Calculated properties

Task: estimate the DFT (PBEsol) result for ZnSe ((111) in-plane biaxial strain of -1%).
Answer: lattice parameter a 5.605 Å, ρ$_{calc}$ 5.446 g cm⁻³, average nearest-neighbour interatomic distance 2.425 Å, shortest bond length from Zn to its first coordination sphere 2.425 Å, longest Zn bond length in the first coordination shell 2.434 Å and ε$_{⊥}$ (normal to the (111) plane) 0.671 %
In experiments on unstrained ZnSe (cubic, F-43m), the density is 5.266 g/cm³ (300 K). In experiments on unstrained ZnSe (zincblende, F-43m), a = 5.67 Å (300 K).

Task: estimate the DFT (PBEsol) result for Hf$_{2}$ZrCN$_{2}$ [No. 164].
Answer: lattice parameter a 3.223 Å, c-axis lattice parameter 7.888 Å, ρ$_{calc}$ 11.43 g cm⁻³ and average nearest-neighbour interatomic distance 2.275 Å

Task: estimate the DFT (PBEsol) result for AlB2-type NbB$_{2}$ [No. 191].
Answer: lattice parameter a 3.096 Å, c-axis lattice parameter 3.287 Å, ρ$_{calc}$ 6.972 g cm⁻³, average nearest-neighbour interatomic distance 2.001 Å and Nb–neighbour distance averaged over the 12 closest atoms 2.428 Å
Measurements on it find a = 3.085, c = 3.311 Å (hexagonal) and a density of 6.98 g/cm³ (hexagonal).

Q: What does DFT (PBEsol) give for half-Heusler VFeSb (at 6 GPa)?
A: The lattice parameter a is 5.663 Å, the ρ$_{calc}$ is 8.360 g cm⁻³, the average nearest-neighbour interatomic distance is 2.452 Å, the shortest bond length from Fe to its first coordination sphere is 2.452 Å, the longest Fe bond length in the first coordination shell is 2.452 Å and the ΔV/V$_{0}$ is -3.083 %.
When VFeSb (half-Heusler, F-43m) at ambient pressure is measured, a = 5.83 Å.

Task: estimate the DFT (PBEsol) result for KYS2 [R-3m].
Answer: lattice parameter a 3.995 Å, c-axis lattice parameter 21.76 Å, ρ$_{calc}$ 3.183 g cm⁻³ and average nearest-neighbour interatomic distance 2.842 Å
Measurements on KYS2 (R-3m) find a = 4.022, c = 21.884 Å (293 K, diffraction).

Q: What does DFT (PBEsol) give for Ga2AlP3 [P3m1]?
A: The lattice parameter a is 3.854 Å, the c-axis lattice parameter is 9.436 Å, the ρ$_{calc}$ is 3.548 g cm⁻³ and the average nearest-neighbour interatomic distance is 2.357 Å.

Q: What does DFT (PBEsol) give for rutile SnO$_{2}$ (at 6 GPa)?
A: The lattice parameter a is 4.717 Å, the c-axis lattice parameter is 3.204 Å, the ρ$_{calc}$ is 7.021 g cm⁻³, the average nearest-neighbour interatomic distance is 2.041 Å, the shortest bond length from O to its first coordination sphere is 2.041 Å and the longest O bond length in the first coordination shell is 2.060 Å.
In experiments on SnO2 (P42/mnm) at ambient pressure, the density is 6.95 g/cm³ (298 K). In experiments on SnO2 (rutile, P42/mnm) at ambient pressure, a = 4.74, c = 3.19 Å.

Task: estimate the DFT (PBEsol) result for Pd.
Answer: lattice parameter a 3.874 Å, ρ$_{calc}$ 12.15 g cm⁻³, average nearest-neighbour interatomic distance 2.740 Å, shortest bond length from Pd to its first coordination sphere 2.740 Å and longest Pd bond length in the first coordination shell 2.740 Å
Experimentally, it has a = 3.89 Å (fcc, 298 K) and a density of 12.02 g/cm³ (at STP).

Task: estimate the DFT (PBEsol) result for tetragonal BaCu$_{2}$S$_{2}$ ((001) in-plane biaxial strain of +3%).
Answer: lattice parameter a 3.955 Å, c-axis lattice parameter 12.10 Å, ρ$_{calc}$ 5.767 g cm⁻³, average nearest-neighbour interatomic distance 2.558 Å, shortest bond length from Cu to its first coordination sphere 2.379 Å and longest Cu bond length in the first coordination shell 2.379 Å
In the lab, unstrained BaCu2S2 (I4/mmm) shows a = 3.91 Å.

Q: What does DFT (PBEsol) give for KZnSb [No. 187] ((0001) in-plane biaxial strain of +3%)?
A: The lattice parameter a is 4.622 Å, the c-axis lattice parameter is 5.261 Å, the ρ$_{calc}$ is 3.859 g cm⁻³, the average nearest-neighbour interatomic distance is 3.028 Å, the shortest bond length from Sb to its first coordination sphere is 2.669 Å and the longest Sb bond length in the first coordination shell is 2.669 Å.

Q: What does DFT (PBEsol) give for Ti$_{4}$CN$_{3}$ [No. 221]?
A: The lattice parameter a is 4.225 Å, the ρ$_{calc}$ is 5.406 g cm⁻³ and the average nearest-neighbour interatomic distance is 2.112 Å.

Q: What does DFT (PBEsol) give for double perovskite Ba$_{2}$MgWO$_{6}$ [No. 225]?
A: The lattice parameter a is 8.088 Å, the ρ$_{calc}$ is 7.266 g cm⁻³, the average nearest-neighbour interatomic distance is 2.137 Å, the shortest bond length from Ba to its first coordination sphere is 2.861 Å and the longest Ba bond length in the first coordination shell is 2.861 Å.
As measured, it has a = 8.134 Å (295 K, X-ray diffraction).

Q: What does DFT (PBEsol) give for CaGaGeH [P3m1]?
A: The lattice parameter a is 4.102 Å, the c-axis lattice parameter is 4.660 Å, the ρ$_{calc}$ is 4.485 g cm⁻³, the average nearest-neighbour interatomic distance is 2.078 Å and the Ge–neighbour distance averaged over the 3 closest atoms is 2.455 Å.
As measured, it has a = 4.151, c = 4.8 Å (diffraction).

Task: estimate the r2SCAN meta-GGA result for K2NiF4-type Cs$_{2}$CdCl$_{4}$.
Answer: lattice parameter a 5.288 Å, c-axis lattice parameter 17.00 Å, ρ$_{calc}$ 3.634 g cm⁻³ and average nearest-neighbour interatomic distance 2.869 Å
In the lab, it shows a = 5.26, c = 16.88 Å (diffraction).

Q: What does DFT (PBEsol) give for Au$_{3}$Cu [No. 221]?
A: The lattice parameter a is 3.974 Å, the ρ$_{calc}$ is 17.31 g cm⁻³ and the average nearest-neighbour interatomic distance is 2.810 Å.
As measured, it has a = 3.985 Å (cP4).

Task: estimate the DFT (PBEsol) result for H-phase Ti$_{2}$CS.
Answer: lattice parameter a 3.165 Å, c-axis lattice parameter 11.15 Å, ρ$_{calc}$ 4.802 g cm⁻³ and average nearest-neighbour interatomic distance 2.224 Å
In the lab, Ti2CS (P63/mmc) shows a = 3.216, c = 11.22 Å (211 MAX phase) and a density of 4.62 g/cm³ (theoretical density from lattice parameters).